| compound | space group | system | method | calculated electronic band gap [eV] | lab value |
|---|---|---|---|---|---|
| CdO | P6_3/mmc, no. 194 | - | DFT-PBEsol | 0.00 | CdO (rocksalt, Fm-3m): band gap = 0.84 eV (300 K, indirect) |
| NbMoC2 | Pmm2 | -0.5% biaxial strain in the (001) plane | DFT-PBEsol | 0.00 | - |
| InAlN2 | P3m1, no. 156 | uniaxially strained by +0.75% along [1-100] | GW (G₀W₀@PBE) | 1.80 | Al0.5In0.5N (alloy, wurtzite, P63mc): optical gap = 2.56 eV (film, sputtered on sapphire, degenerate n-type 10^20-10^21 cm-3, Burstein-Moss shifted) |
| YBiV2O8 | I-4m2, no. 119 | (110) biaxial strain, ε = -3% | DFT-PBEsol | 2.67 | unstrained Bi0.5Y0.5VO4 (alloy, I41/amd): band gap = 2.7 eV (diffuse reflectance onset) |
| Ca2CuO2Cl2 | I4/mmm, no. 139 | - | PBE+D3(BJ) | 0.00 | band gap = 2.0 eV (single crystal, 77 K, scanning tunnelling spectroscopy) |
| GeCN2O | P2_1, no. 4 | sheared by +0.75% between the [100] and [010] axes | HSE06@PBE | 5.41 | - |
| Sn3Si4Ge7 | R3m, no. 160 | (0001) biaxial strain, ε = +1% | DFT-PBE | 0.00 | - |
| α-quartz SiO2 | - | - | HSE06@PBE | 7.44 | band gap = 9.0 eV (quartz, approximate) |
| zinc-blende CdS | F-43m | +1.5% uniaxial strain along [001] | GW (G₀W₀@PBE) | 1.90 | unstrained CdS (sphalerite, F-43m): band gap = 2.4 eV |
| Mo2SeTe3 | P3m1, no. 156 | +1.5% equibiaxial strain in (0001), other strain components zero | rev-vdW-DF2 | 0.43 | - |
| hexagonal GeO2 | - | - | r2SCAN+D3(BJ) | 4.09 | band gap = 6.6 eV (hexagonal, quartz type) |
| FeSi-type RuSi | P213 | -1.5% uniaxial strain along [111] | DFT-PBE | 0.21 | unstrained RuSi (P213): band gap = 0.31 eV (activated resistivity) |
| Si5Ge3 | P-43m, no. 215 | (110) biaxial strain, ε = -3% | DFT-PBEsol | 0.00 | - |
| SnO2 | Pbca | - | HSEsol | 2.90 | SnO2 (rutile, P42/mnm): band gap = 3.7 eV |
| Hf3ZrO8 | P-4m2 | -0.8% biaxial strain in the (100) plane | PBE0@PBE | 6.99 | - |
| Cs2FCl | R-3m, no. 166 | - | DFT (LDA) | 4.58 | - |